| crystal | space group | case | method | remark | result | observed |
|---|---|---|---|---|---|---|
| RbK2I3 | P-3m1, #164 | neutral I vacancy (next to 3 K and 3 Rb), 24-atom cell | r2SCAN | - | calculated maximum bandgap in the neighbourhood of the Fermi energy 3.397 eV; calculated energy of the lowest unoccupied state relative to the highest occupied state 0.316 eV | - |
| Tl3PO4 | P63 | As substituting for P, 1 in 4 | r²SCAN+SOC | doubtful: the k-points may have missed a band edge, or a crossing of bands | calculated maximum bandgap in the neighbourhood of the Fermi energy 2.817 eV; calculated energy of the lowest unoccupied state relative to the highest occupied state 2.817 eV | - |
| Cu2ZnIn2S5 | P1 | Tl substituting for In (site 1 of 2), 1 in 8 | HSE06 | doubtful | calculated maximum bandgap in the neighbourhood of the Fermi energy 1.058 eV | - |
| ordered In0.25Ga0.75Te | P6_3mc, #186 | Hg replacing Ga (site 3 of 3), 1 in 18 | HSE06+D3(BJ) | - | calculated maximum bandgap in the neighbourhood of the Fermi energy 0.524 eV; calculated energy of the lowest unoccupied state relative to the highest occupied state 0.000 eV | - |
| Ba2TiSnO6 | Fm-3m, #225 | K replacing Ba, 1 in 8 | SCAN | - | calculated maximum bandgap in the neighbourhood of the Fermi energy 3.374 eV; calculated energy of the lowest unoccupied state relative to the highest occupied state 0.000 eV | - |
| LiAlPb2O6 | R3, #146 | neutral Pb vacancy (site 1 of 2), 40-atom cell | LDA | - | calculated maximum bandgap in the neighbourhood of the Fermi energy 0.364 eV; calculated energy of the lowest unoccupied state relative to the highest occupied state 0.000 eV | - |
| LaSe2 | C2/m, #12 | neutral Cu at an interstitial site, 24-atom cell | PBEsol+D3(BJ) | - | calculated maximum bandgap in the neighbourhood of the Fermi energy 0.745 eV; calculated energy of the lowest unoccupied state relative to the highest occupied state 0.000 eV | LaSe2 (P21/c): band gap 1.06 eV (film, optical transmission) |
| CdZn2STe2 | P3m1, #156 | Cl replacing S, 1 in 9 | HSE06 | - | calculated maximum bandgap in the neighbourhood of the Fermi energy 1.452 eV; calculated energy of the lowest unoccupied state relative to the highest occupied state 0.000 eV | - |
| MgZn3SeTe3 | R3m | neutral Se-on-Te antisite (site 3 of 3), 32-atom cell | HSE06 | - | calculated maximum bandgap in the neighbourhood of the Fermi energy 2.084 eV; calculated energy of the lowest unoccupied state relative to the highest occupied state 2.084 eV | - |
| ZnFePO5 | P-1 | neutral Fe vacancy (site 1 of 2), 32-atom cell | r2SCAN | - | calculated maximum bandgap in the neighbourhood of the Fermi energy 0.945 eV; calculated energy of the lowest unoccupied state relative to the highest occupied state 0.945 eV | - |
| In3AlP3As | Pmm2 | neutral As vacancy, 32-atom cell | rev-vdW-DF2 | doubtful: the moment doesn't fit the electron count, so bands are partly filled on this k-mesh | calculated maximum bandgap in the neighbourhood of the Fermi energy 0.289 eV; calculated energy of the lowest unoccupied state relative to the highest occupied state 0.000 eV | - |
| Cs2Li3GaO4 | Ibam, #72 | Mn replacing Li (site 2 of 2), 1 in 12 | HSE06 | doubtful | calculated maximum bandgap in the neighbourhood of the Fermi energy 2.433 eV | - |
| rhombohedral BaTiO3 | R3m, #160 | Br replacing O, 1 in 21 | HSE06 | - | calculated maximum bandgap in the neighbourhood of the Fermi energy 3.590 eV; calculated energy of the lowest unoccupied state relative to the highest occupied state 0.000 eV | undoped BaTiO3 (perovskite): band gap 3.4 eV (thermal gap (electron-hole ionisation enthalpy), extrapolated to 0 K) |
| Sc3GaAl2N6 | P-3m1, #164 | neutral Sc-on-Ga antisite, 48-atom cell | DD-r²SCANH | - | calculated maximum bandgap in the neighbourhood of the Fermi energy 2.035 eV; calculated energy of the lowest unoccupied state relative to the highest occupied state 2.035 eV | - |
| Sr2CoReO6 | P2_1/c, #14 | - | HSE06 | not the ground state; doubtful | calculated maximum bandgap in the neighbourhood of the Fermi energy 0.718 eV; calculated energy of the lowest unoccupied state relative to the highest occupied state 0.718 eV; largest local magnetic moment (spin contribution) 2.713 Bohr magnetons | - |
| AcScO3 | Imma, #74 | neutral Ac-on-Sc antisite, 30-atom cell | HSE06 | - | calculated maximum bandgap in the neighbourhood of the Fermi energy 5.163 eV; calculated energy of the lowest unoccupied state relative to the highest occupied state 5.163 eV | - |
| ordered In0.25Ga0.5Al0.25P | I-4, #82 | neutral In-on-Ga antisite (site 1 of 2), 40-atom cell | DD-r²SCANH | - | calculated maximum bandgap in the neighbourhood of the Fermi energy 2.455 eV; calculated energy of the lowest unoccupied state relative to the highest occupied state 2.455 eV | - |
| Zr2Sn2PtS10 | P-3m1 | - | DD-RSH-CAM | - | calculated maximum bandgap in the neighbourhood of the Fermi energy 1.429 eV; calculated energy of the lowest unoccupied state relative to the highest occupied state 1.429 eV | - |
| Cs3ReO4 | I-42m, #121 | Ba replacing Cs (site 1 of 2), 1 in 12 | TASK | - | calculated maximum bandgap in the neighbourhood of the Fermi energy 1.780 eV; calculated energy of the lowest unoccupied state relative to the highest occupied state 0.000 eV | - |
| Sr3GaSb3 | P21/c | Si substituting for Ga (site 1 of 2), 1 in 8 | EV93 | - | calculated maximum bandgap in the neighbourhood of the Fermi energy 0.500 eV; calculated energy of the lowest unoccupied state relative to the highest occupied state 0.000 eV | - |
| ordered PbSe0.375Te0.625 | P2/m, #10 | Sb replacing Te (site 1 of 3), 1 in 10 | HSE06 | - | calculated maximum bandgap in the neighbourhood of the Fermi energy 0.721 eV; calculated energy of the lowest unoccupied state relative to the highest occupied state 0.000 eV | - |
| Cs2SnHgBr6 | Fm-3m, #225 | neutral Sn vacancy, 40-atom cell | HSE06+SOC | - | calculated maximum bandgap in the neighbourhood of the Fermi energy 0.671 eV; largest local magnetic moment (spin contribution) 0.196 Bohr magnetons; largest absolute orbital contribution to an atom's magnetic moment 0.005 Bohr magnetons | - |
| B5PAs3Sb | R3m | neutral B-on-As antisite (site 3 of 3), 40-atom cell | r2SCAN | - | calculated maximum bandgap in the neighbourhood of the Fermi energy 0.644 eV; calculated energy of the lowest unoccupied state relative to the highest occupied state 0.000 eV | - |
| breyite (CaSiO3) | P-1, #2 | Se replacing O (site 1 of 9), 1 in 36 | HSE06 | - | calculated maximum bandgap in the neighbourhood of the Fermi energy 5.109 eV; calculated energy of the lowest unoccupied state relative to the highest occupied state 5.109 eV | - |
| wurtzite InP | P63mc | Ti substituting for In, 1 in 24 | RS-DDH | - | calculated maximum bandgap in the neighbourhood of the Fermi energy 1.217 eV; calculated energy of the lowest unoccupied state relative to the highest occupied state 0.325 eV; net spin magnetic moment per cell 1 Bohr magnetons; largest local magnetic moment (spin contribution) 0.019 Bohr magnetons | InP (P63mc): band gap 1.42 eV (nanostructure, 300 K, photoluminescence) |
| zircon-type LuVO4 | I41/amd | Zn substituting for V, 1 in 6 | HSE06 | - | calculated maximum bandgap in the neighbourhood of the Fermi energy 2.195 eV; calculated energy of the lowest unoccupied state relative to the highest occupied state 0.000 eV; net spin magnetic moment per cell 3 Bohr magnetons; largest local magnetic moment (spin contribution) 0.615 Bohr magnetons | undoped LuVO4 (I41/amd): band gap 3.79 eV (normal-incidence reflectance maximum) |
| SrTiF6 | Fm-3m | Bi substituting for Ti, 1 in 4 | EV93 | - | calculated maximum bandgap in the neighbourhood of the Fermi energy 2.474 eV; calculated energy of the lowest unoccupied state relative to the highest occupied state 0.352 eV | - |
| CsTlIn2I4 | P2/m, #10 | neutral In vacancy (site 1 of 2), 32-atom cell | r²SCAN0 | doubtful: the k-mesh, or the interpolation on it, may be too coarse | calculated maximum bandgap in the neighbourhood of the Fermi energy 2.659 eV | - |
| CaYAgS3 | C2/m | Se substituting for S (next to 4 Ag and 2 Y), 1 in 18 | r2SCAN | - | calculated maximum bandgap in the neighbourhood of the Fermi energy 0.905 eV; calculated energy of the lowest unoccupied state relative to the highest occupied state 0.905 eV | - |
| Sc3Ga2Al3N8 | P3m1 | neutral Al vacancy (site 3 of 3), 64-atom cell | HSE06 | - | calculated maximum bandgap in the neighbourhood of the Fermi energy 1.399 eV; calculated energy of the lowest unoccupied state relative to the highest occupied state 0.523 eV; net spin magnetic moment per cell 3 Bohr magnetons; largest local magnetic moment (spin contribution) 0.659 Bohr magnetons | - |
| SrWO4 | C2/c, #15 | - | HSE06 | - | calculated maximum bandgap in the neighbourhood of the Fermi energy 6.064 eV; calculated energy of the lowest unoccupied state relative to the highest occupied state 6.064 eV | - |
| BiO2 | C2/c, #15 | - | HSE06 | - | calculated maximum bandgap in the neighbourhood of the Fermi energy 2.347 eV; calculated energy of the lowest unoccupied state relative to the highest occupied state 2.347 eV | optical gap 2.0 eV (at an unstated temperature) |